Co3Si (P63/mmc): theory against experiment

Lattice constant a. Calculations give 4.89 Å with PBEsol and 4.892 Å with r2SCAN. Experiment gives 4.98 Å (powder).

Lattice constant c. Calculations give 3.909 Å with r2SCAN and 3.903 Å with PBEsol. Measurements give 4.07 Å (powder).